With LDA, we obtain for a two-dimensional (2D) nanosheet of HfSSe (+1% in-plane biaxial strain) a theoretical E_g of 0.67 eV.

With LDA, we obtain for ZrNbN2 in P4/mmm a theoretical E_g of 0.00 eV.

With PBE, we obtain for YScGa2N4 in Cm (at the lattice parameters of YScAl2N4) a theoretical E_g of 1.31 eV.

With HSE06, we obtain for SiC3 in P-4m2 (+4.5% (001) biaxial strain) a theoretical E_g of 2.51 eV.

Calculations on rhombohedral LaAlO3 in R-3c (+0.8% uniaxial strain along [1-100]) with HSE06@PBE yield a theoretical E_g of 5.39 eV. When unstrained LaAlO3 (R-3c) is measured, the band gap is 5.6 eV (single crystal, optical measurement).

Calculations on antimony triselenide in Pnma with HSE06@PBE yield a theoretical E_g of 1.19 eV. Measurements on Sb2Se3 (Pnma) find a band gap of 1.2 eV (orthorhombic, 0 K, approximate).

Calculations on a two-dimensional (2D) nanosheet of In6TeSSe4 with HSE06@PBE yield a theoretical E_g of 2.17 eV.

Calculations on TiCoNi2Ge4 in Pm with revPBE yield a theoretical E_g of 0.00 eV.

Calculations on AlScTa2O8 in P2 (under 8 GPa) with LDA yield a theoretical E_g of 3.73 eV.

Calculations on 1T-chromium diselenide (+1.5% (0001) biaxial strain) with r2SCAN yield a theoretical E_g of 0.00 eV. Experiment gives CrSe2 (1H (trigonal prismatic) monolayer, P63/mmc) a band gap of 0.75 eV (monolayer, film, nanostructure, scanning tunneling spectroscopy).

With LDA, we obtain for BeCd2 in Amm2 a theoretical E_g of 0.00 eV.

Calculations on Ta3Re7 in P3m1 with LDA yield a theoretical E_g of 0.00 eV.